{"formula": "HfSnO4", "sg": "Cmmm, orthorhombic", "case": "biaxial ε∥ = +3%, (001) plane", "xc": "PBEsol", "volume [Å³/atom]": 13.0}
{"formula": "TbCo4Ga", "sg": "P6/mmm", "xc": "PBE", "volume [Å³/atom]": 14.2}
{"formula": "VW2CN2", "sg": "P3m1", "xc": "PBEsol", "resistivity times mean free path, ρλ (along c) [10⁻¹⁶ Ω m²]": 12.71}
{"formula": "InS", "sg": "I4/mcm", "case": "+1.5% uniaxial strain along [110]", "xc": "PBEsol", "volume [Å³/atom]": 24.3, "observed": "unstrained InS (Pnnm): volume 23.29 Å³/atom (diffraction)"}
{"formula": "LiBiGe2O6", "sg": "P4/mmm, tetragonal", "case": "under 12 GPa", "xc": "PBE", "lowest optical phonon at the zone centre (negative if imaginary) [cm⁻¹]": -221.6}
{"formula": "hexagonal diamond elemental silicon", "case": "biaxial ε∥ = +1.2%, (0001) plane", "xc": "PBEsol", "strain normal to the (0001) plane [%]": -0.415}
{"formula": "ZrTiNbN3", "sg": "Imm2, orthorhombic", "case": "biaxial ε∥ = +1.6%, (001) plane", "xc": "PBE", "longest distance from N to its first shell of neighbours [Å]": 2.273, "strain normal to the (001) plane [%]": -1.270}
{"formula": "magnesium ditantalate (MgTa2O6)", "sg": "P42/mnm, tetragonal", "case": "+3.6% [001] uniaxial strain", "xc": "PBEsol", "lattice constant a [Å]": 4.679, "lattice constant c [Å]": 9.511, "density [g/cm³]": 7.690, "mean distance to the nearest neighbour [Å]": 1.995, "shortest distance from Ta to its first shell of neighbours [Å]": 1.978, "longest distance from Ta to its first shell of neighbours [Å]": 2.015, "observed": "unstrained MgTa2O6 (trirutile, P42/mnm): a = 4.713, c = 9.187 Å"}